Compound; Symmetry; Case; Functional; Result; measured
monoclinic YScTl2S4; #10; -; HSE06 hybrid DFT; "calculated minimum direct band gap 2.081 eV; GH 29.43 GPa; Hill Young's modulus EH 73.99 GPa; VRH Poisson's ratio 0.257; aggregate compressional wave velocity VP 4.002 km/s; polycrystalline transverse sound velocity 2.288 km/s"; -
Sc3S4; C2/m; -2.25% biaxial strain in the (010) plane, other dimensions held; TM; density of states within about 0.2 eV of the Fermi energy 0.283 states/eV per atom; -
C10H6Te2; P-1; -3.6% biaxial strain in the (001) plane, other dimensions held; HSE06+D3; "average nearest-neighbor distance ⟨dNN⟩ 1.259 Å; shortest H–neighbor distance in the first coordination shell 1.080 Å; longest H–X distance (X = first-shell neighbor) 1.083 Å"; -
monoclinic C28H20N2O4; #15; -; HSE06+D3(BJ); V/N 9.4 Å3/atom; volume = 9.51 Å³/atom (123 K, diffraction)